RuO4 in C2/c, +0.75% uniaxial strain along [100] | rev-vdW-DF2 | volume 15.4 Å³/atom
BaAg2TiTeS2Se in P1 | PBEsol | formation energy -0.93 eV/atom
VReS4 in No. 160 | OFR2 | density of states within about 0.2 eV of the Fermi level 0.871 states/eV per atom
AlGaSe3 in No. 36 | BEEF-vdW (remark: doubtful: it relaxed to a cell whose proportions differ from the given one's by over 8%) | hole mass (harmonic mean over directions) 0.729 m_e
AlGa3N2As2 in R3m | r2SCAN+D3(BJ) | density of states within about 0.2 eV of the Fermi level 0.107 states/eV per atom
Mg4SnSe2Te3 in R3m | PBEsol | formation energy -0.84 eV/atom
TiTaRu2Ga4 in P4mm | optB86b-vdW | density of states within about 0.2 eV of the Fermi level 0.700 states/eV per atom
Mo5MgS8 in No. 216 | r²SCAN (remark: doubtful: the gap is so narrow that the bands may be inverted) | hole mass (harmonic mean over directions) 1.756 m_e
Sc3S4 in No. 12 | AM05 | density of states within about 0.2 eV of the Fermi level 0.302 states/eV per atom
Pd7Fe2Mn5 in No. 123 | PET-OMat-S (machine-learned potential) (remark: not the ground state) | lowest optical phonon at the zone centre (negative if imaginary) 44.66 cm⁻¹
A15 IrTi3 in No. 223, uniaxial [001] strain of +2% | BLYP | density of states within about 0.2 eV of the Fermi level 1.423 states/eV per atom
Ga13P2 in No. 166 | PET-MAD-S 1.6 (machine-learned potential) | elastic constant C44 18.18 GPa | Poisson's ratio (Hill average) 0.305 | longitudinal speed of sound in a polycrystal 4.200 km/s | transverse speed of sound in a polycrystal 2.226 km/s | elastic Debye temperature 260.8 K
TlAgO2 in No. 166 | r2SCAN+D3(BJ) | calculated band gap 0.00 eV
rhombohedral MoS2, [11-20]–[0001] shear strain: +6.75% | rev-vdW-DF2 | hole mass (harmonic mean over directions) 0.745 m_e | energy relative to the unstrained cell 4.476 meV/atom | shear stress 1.153 GPa; vs measured: unstrained MoS2 (2H, P63/mmc): hole mass = 0.8 m_e (in the basal plane, 20 K, ARPES)
Ni2Pt2Pd3Fe3 in No. 6 | PBEsol+DMFT | calculated band gap 0.00 eV
Ti2N2S in No. 36, uniaxial [001] strain of -1% | evGW0@PBEsol (remark: doubtful: the step to a band edge, which was taken from another method's bands, may not hold here) | calculated band gap 3.05 eV
CrNa3O8 in No. 121 | r²SCAN | volume 11.3 Å³/atom
AuOsSc2 in No. 123 | r²SCAN | formation energy -0.75 eV/atom
ordered Hf0.5Ti0.5O2 in No. 113, +1.6% biaxial strain parallel to (001) | PBEsol (remark: without LO-TO splitting) | highest zone-center phonon frequency 771 cm-1
PtAg2Sr2O2Se2 in No. 139 | MACE-MPA-0 (machine-learned potential) (remark: doubtful: it relaxed to a cell whose proportions differ from the given one's by over 8%; without LO-TO splitting) | highest zone-center phonon frequency 341 cm-1
SnZnRb2Te4 in No. 121, under uniaxial strain of -1.5% in the [001] direction, other dimensions fixed | sX-LDA | calculated smallest direct gap 1.534 eV | hole mass (harmonic mean over directions) 0.684 m_e
Ge2PN3 in No. 4 | GW (G0W0@HSE06) | calculated band gap 2.00 eV
BeSnPBi in Cc | HSE06 | volume 24.4 Å³/atom
Cu2FeSc8 in No. 12 | LDA | calculated band gap 0.00 eV
TaNb2WS8 in Imm2, on the lattice of TaNb2WSe8 | r2SCAN-L | calculated band gap 0.00 eV
Bi2Ba2O5 in No. 14, uniaxial [010] strain of -0.75% | r2SCANh | calculated smallest direct gap 3.002 eV
HfPtNi4 in F-43m | r²SCAN | volume 12.5 Å³/atom
Al3InAs3P in No. 38, [100]–[001] shear strain: +1.5% | mTASK | median energy of the optical transitions 5.946 eV
Zr4RuRh in P4/mmm | PBEsol+DMFT | calculated band gap 0.00 eV
Zn4Fe5Si in No. 123 | r²SCAN (remark: doubtful: it includes the strain energy of another functional's geometry) | formation energy 0.04 eV/atom
PbFeBa2S6 in No. 123 | r²SCAN | net magnetic moment 0.42 μB/atom
Ga2Ti6C in No. 225 | RPA@PBEsol (remark: doubtful: it includes the strain energy of another functional's geometry) | formation energy -0.48 eV/atom